When the (010) surface of Ta5Co in Cmmm (6.6 Å film) is calculated with r²SCAN+rVV10, the DOS near EF (about ±0.2 eV) is 1.014 states/eV per atom.
We ran PBEsol on a Sb_Bi center in tetragonal BiIn₂Pt₉ in P4/mmm (on 1 of 4 sublattice sites) and found that its ΔE_sub is -0.70 eV.
We ran r2SCAN on monoclinic Cd₂CaCs₂S₄(010) surface in C2/m (4.2 Å thick layer) and found that its calculated electronic band gap is 2.29 eV.
When a v_Ta⁰ center (next to 7 Al, 5 Cu and 4 Ta) in monoclinic Al₄Cu₄WTa₃ in Cm (relative to the pure elements, supercell of 36 atoms) is calculated with r²SCAN+SOC (remark: doubtful: it includes the strain energy of another functional's geometry), the formation enthalpy is 3.42 eV.
When a (100) film of WIr3 (about 9 Å thick ({0001} on the underlying hexagonal axes), with Rh for the outermost Ir) is calculated with HSE06, the DOS near EF (about ±0.2 eV) is 0.649 states/eV per atom.
We ran PET-OMat-S (machine-learned potential) on MgCdHg2Se4 in P-1 (remark: doubtful: it relaxed to a cell whose proportions differ from the given one's by over 8%) and found that its formation energy per atom is -0.52 eV per atom.
When orthorhombic Ag₃BrI₂(010) surface in Imm2 (13.5 Å thick layer) is calculated with HSEsol, the calculated minimum direct band gap is 2.621 eV.
We ran MS0 on rhombohedral ordered Mg₀.₄Zn₀.₆S₀.₂Te₀.₈(112̄0) surface in R3m (4.3 Å thick layer) and found that its ionization energy is 5.68 eV.
We ran TM on orthorhombic TeO₂ in Fdd2 (remark: doubtful: it includes the strain energy of another functional's geometry) and found that its formation energy per atom is -1.12 eV per atom. Measurements on TeO2 (P41212) find a formation enthalpy of -322.7 kJ/mol.
We ran HSE06 on Gd2SnS5 in Pbam and found that its calculated largest spacing between adjacent energy levels near the Fermi level is 0.812 eV, its calculated energy gap between occupied and unoccupied states is 0.812 eV and its maximum local spin moment is 7.019 μ_B.
When Zn substituting for Ta in NiTa2O6 in P42/mnm (1 in 8) is calculated with PBEsol, the cell spin magnetic moment is 5.003 μ_B and the maximum local spin moment is 1.288 μ_B.
When the (11-20) surface of CaPtGa in P-6m2 (6.4 Å film) is calculated with HISS (remark: doubtful: it includes the strain energy of another functional's geometry), the E_surf is 1.10 J/m².
We ran PBEsol on tetragonal AlCuTi in I4mm and found that its DOS near EF (about ±0.4 eV) is 0.705 states/eV per atom.
When triclinic ordered SiSe₀.₅S₀.₅ in P1 is calculated with HSE06, the hole conductivity effective mass (directional harmonic mean) is 0.524 m₀.
When monoclinic SnTa₂O₆(110) surface in C2/m (10.6 Å thick layer) is calculated with PBEsol, the ionization energy is 7.11 eV.
We ran LDA on NbVMoSi2 in Cmmm and found that its calculated electronic band gap is 0.00 eV.
We ran HSE12s on tetragonal Rh₈Nb(001) surface in I4/mmm (3.8 Å thick layer) and found that its calculated electronic band gap is 0.00 eV.
We ran HISS on the (0001) surface of Cs2ThI6 in P-3m1 (6.8 Å film) (remark: doubtful: it includes the strain energy of another functional's geometry) and found that its E_surf is 0.02 J/m².
When a C_N center (site 3 of 3) in tetragonal ordered In₀.₈Al₀.₂N in I4̄m2 (on 1 of 25 sublattice sites) is calculated with HSE06 (remark: doubtful: it includes the strain energy of another functional's geometry), the ΔE_sub is 3.70 eV.
We ran PBEsol on a Li_Pd center in tetragonal PdPtCo₂ in P4/mmm (12.5% Li-doped) and found that its DOS near EF (about ±0.4 eV) is 1.180 states/eV per atom, its electron spin polarization in an energy window around EF is -64.35 %, its cell spin magnetic moment is 34.73 μ_B and its maximum local spin moment is 1.921 μ_B.
We ran r2SCAN on a Co_Pd center in tetragonal InPdTiMg in P4mm (25% Co-doped) and found that its lattice constant a is 3.089 Å, its cell parameter along the c axis is 7.514 Å, its ⟨dNN⟩ (dopant site, 12-fold coordination) is 2.807 Å and its relative change in volume per atom is -1.168 %.
We ran HSE06+D3(BJ) on monoclinic ordered HfS₀.₅Se₁.₅ in P2₁/m and found that its calculated electronic band gap is 1.28 eV. In experiments on HfS0.5Se1.5 (alloy, P-3m1), the band gap is 1.35 eV (300 K, optical absorption edge).
When In3NAsSb in Cm is calculated with HSE06 (remark: doubtful: it includes the strain energy of another functional's geometry), the formation energy per atom is 0.00 eV per atom.
We ran PBEsol+D3 on a Cdᵢ⁰ center in rhombohedral Zn₃Cd₄S₆Se in R3m (periodic cell with 42 atoms) and found that its calculated largest spacing between adjacent energy levels near the Fermi level is 0.816 eV and its calculated energy gap between occupied and unoccupied states is 0.816 eV.